Computed values

1. tetragonal TiInN2 (P4/nmm, No. 129), 2:2 superlattice: DFT-r2SCAN calculated bandgap 0.00 eV
2. rock-salt TlI: GW (G₀W₀@PBE) calculated bandgap 2.82 eV [experiment: TlI (Cmcm): band gap = 2.87 eV (single crystal, 2 K, polarised reflectance)]
3. brucite MgH2O2 (P-3m1), -1% uniaxial strain along [11-20]: PBE+rVV10L calculated bandgap 4.29 eV
4. B2 ScIr (Pm-3m, No. 221): DFT-PBEsol calculated bandgap 0.00 eV
5. α-B, under biaxial strain of -1.6% in the (10-10) plane: HSE06@PBE calculated bandgap 1.84 eV [experiment: unstrained B (phase not stated): band gap = 1.5 eV (0 K)]
6. C15 HfW2 (Fd-3m), -0.5% uniaxial strain along [111]: optB88-vdW calculated bandgap 0.00 eV
7. hexagonal ordered Si0.5Ge0.5 (P-6m2, No. 187), under biaxial strain of +2.4% in the (0001) plane: DFT-PBEsol (remark: doubtful: the gap is so narrow that the bands may be crossed or inverted) calculated bandgap 0.07 eV [experiment: Si0.5Ge0.5 (alloy, amorphous): optical gap = 1.45 eV (film, hydrogenated a-Si,Ge:H, about 50 at.% Ge, glow discharge, Tauc plot)]
8. trigonal Mg3Sb2: DFT-r2SCAN calculated bandgap 0.56 eV [experiment: band gap = 0.82 eV (0 K)]
9. half-Heusler TiRhSb: DFT-PBEsol calculated bandgap 0.75 eV
10. SrMg2N2 (P-3m1): DFT-r2SCAN calculated bandgap 2.42 eV
11. rhombohedral ordered Ga0.5Al0.5N (R-3m, No. 166): DFT-r2SCAN calculated bandgap 3.03 eV
12. half-Heusler ScNiSb, under biaxial strain of +0.5% in the (111) plane: GW (G₀W₀@PBEsol) calculated bandgap 0.58 eV [experiment: unstrained ScNiSb (F-43m): band gap = 0.38 eV (Arrhenius fit of resistivity)]
13. tetragonal ordered CdS0.5Se0.5 (P-4m2, No. 115): HSE06@PBE calculated bandgap 1.63 eV
14. WVSi4 (P4/mmm): DFT-PBE calculated bandgap 0.00 eV
15. rhombohedral KScO2 (R-3m, No. 166): DFT-HSE06 calculated bandgap 5.33 eV
16. delafossite LaCuO2 (R-3m): HSEsol calculated bandgap 3.91 eV